DFT results

compound, symmetry, system, theory, "calculated direct gap Eg,dir [eV]", expt.
MgBi4O8, P-1, under biaxial strain of +2% in the (001) plane, evGW0@r2SCAN, 2.357, -
K2BaSrI6, R3, -, HSE06 hybrid DFT, 5.087, -
Pb2CdSSe2, Imm2, -, PBE0, 2.279, -
ScInSb2S6, R3m, -, HSE06 hybrid DFT, 1.233, -
NaClF2, P6_3/mmc, -, DFT-LDA, 2.073, -
tetragonal SiS2, -, under biaxial strain of -1.6% in the (001) plane, evGW0@r2SCAN, 4.814, -
HfZr2SiC4, P3m1, under biaxial strain of +1.5% in the (11-20) plane, DFT (PBEsol), 0.819, -
Pb3Sn2Se4Te, R3m, shear strain of +2.25% between the [0001] and [1-100] directions, HISS, 0.596, -
LN-type ZnTiO3, -, -, r2SCANh, 4.268, ZnTiO3 (R-3): band gap 3.1 eV
CaHgIn2F10, P-1, -, DD-r2SCANH, 7.639, -
Rb2K3NaO2Te, Pmm2, -, RS-DDH, 2.658, -
BaScCuSe3, Cmcm, on the lattice of BaScCuS3, AM05, 0.715, -
BeSe, P4/nmm, -1% uniaxial strain along [100], r2SCAN+D3(BJ), 3.115, "unstrained BeSe (zincblende, F-43m): smallest direct gap 5.5 eV (direct gap at zone centre)"
MgZn3S2Te2, C2, uniaxial [100] strain of -0.8%, evGW0@r2SCAN, 3.059, -
Ag2SnGeBr6, R3, "-4.5% [0001] uniaxial strain, lateral dimensions fixed", DD-r2SCANH, 4.282, -
Ga2AlPAs2, P3m1, -, PBEsol+SOC, 0.970, -
W4SeTe7, Cm, uniaxial [001] strain of +1.6%, r2SCAN meta-GGA, 0.908, -
ZrTiPt2Si2, P-4m2, under biaxial strain of -2.4% in the (100) plane, HSE06 hybrid DFT, 1.642, -
zinc-blende GaSb, F-43m, +1.2% shear strain between [001] and [110], mBJ, 0.769, "unstrained GaSb (sphalerite, F-43m): band gap 0.72 eV"
KNa2CdH5, Immm, -, PBE0-1/3, 4.221, -
Ba2Mg2As2O, I4/mmm, -, TASK, 1.440, -
Rb2PdS2, Immm, -, HSE06 hybrid DFT, 2.811, -
Sn3GeS2Se6, P3m1, under biaxial strain of +1.6% in the (0001) plane, r2SCANh, 1.200, -
BN, Fmm2, under an applied pressure of 1.5 GPa, rev-vdW-DF2, 4.500, "BN (hexagonal (h-BN), P63/mmc): smallest direct gap 6.4 eV (film, 300 K, photocurrent spectroscopy)"